Computed values

Within r²SCAN+D3(BJ), a sheet of AsSeCl (P63mc) (2 layers) is found to have an average nearest-neighbor distance ⟨dNN⟩ of 2.623 Å, a separation of the outermost nuclei along the surface normal of 9.236 Å and an avg. interlayer spacing of 6.151 Å.
tetragonal Cd3Zn2Te5 (I-4m2) was studied in PBEsol, where its lowest q = 0 optical phonon frequency ν_opt (minus sign if imaginary) equals 30.54 cm-1.
Within r²SCAN+D3(BJ), a two-dimensional (2D) nanosheet of monoclinic Pt3TeS2Se3 (Cm) (2 layers) (remark: doubtful) is found to have an electron affinity of 4.28 eV.
A neutral bismuth vacancy (site 1 of 4) in tetragonal CaLa2Bi9 (P4/mmm) (24-atom cell, from the pure elements) was studied in r²SCAN, where its defect formation enthalpy ΔHf equals 0.23 eV.
Within B3LYP, cubic Nb3Sb2Te5 (I-43m) is found to have a theoretical largest energy gap near the Fermi level of 1.673 eV and a theoretical electronic gap between occupied and empty levels of 1.673 eV.
Fe3CoB4 (Cm) was studied in LDA, where its DOS within ~0.4 eV of EF equals 0.870 states/eV per atom, its spin polarisation of the electronic states near the Fermi level equals -32.07 % and its highest spin magnetic moment among all atomic sites equals 0.741 μB.
A mercury substitutional on antimony (next to 3 Se and 3 Te) in rhombohedral Sb2Se2Te (R3m) (1 in 14) was studied in HSE06+D3(BJ), where its theoretical largest energy gap near the Fermi level equals 0.430 eV and its theoretical electronic gap between occupied and empty levels equals 0.000 eV.
Within r²SCAN, a bismuth substitutional on tantalum (site 3 of 3) in trigonal Ta3Nb2V2N7 (P3m1) (16.7% Bi) (remark: doubtful) is found to have a total spin magnetic moment of the cell of 0.186 μB and a highest spin magnetic moment among all atomic sites of 0.034 μB.
Within r²SCAN, orthorhombic Y2Zn8InGa (Immm) is found to have a cell volume per atom of 17.6 Å³ per atom.
A neutral magnesium vacancy in trigonal BaMgZn2Al2 (P-3m1) (24-atom cell, from the pure elements) was studied in r²SCAN (remark: doubtful), where its defect formation enthalpy ΔHf equals 0.99 eV.
Within PET-OMat-S (machine-learned potential), monoclinic Co2Ru4Ni6Cu3 (C2/m) is found to have a cell volume per atom of 11.8 Å³ per atom.
In the lab, undoped MgWO4 (wolframite, monoclinic, P2/c) shows a band gap of 4.06 eV. A selenium substitutional on tungsten in wolframite-type magnesium tungstate (P2/c) (1 in 8) was studied in HSE06, where its theoretical largest energy gap near the Fermi level equals 4.382 eV and its theoretical electronic gap between occupied and empty levels equals 4.382 eV.
A rhodium substitutional on iridium (site 1 of 3) in orthorhombic Y2Ir4NiGa3 (C222) (1 in 12) was studied in r²SCAN, where its substitution energy E_sub equals -0.25 eV.
tetragonal CrMn2Si (P4/mmm) was studied in MACE-MPA-0 (machine-learned potential), where its formation enthalpy equals -0.30 eV/atom.
Within PBEsol, Mn4RhCo3 (I4/mmm) is found to have a DOS within ~0.2 eV of EF of 0.748 states/eV per atom, a spin polarisation of the electronic states near the Fermi level of 78.58 %, an isotropic shear modulus μ (Hill approximation) of 105.9 GPa, a VRH Young's modulus of 273.7 GPa, an elastic modulus C11 of 378.5 GPa and an elastic modulus C12 of 105.2 GPa.
orthorhombic Pb2SeTe (Pmn21) was studied in HSE06, where its formation enthalpy equals -0.52 eV/atom.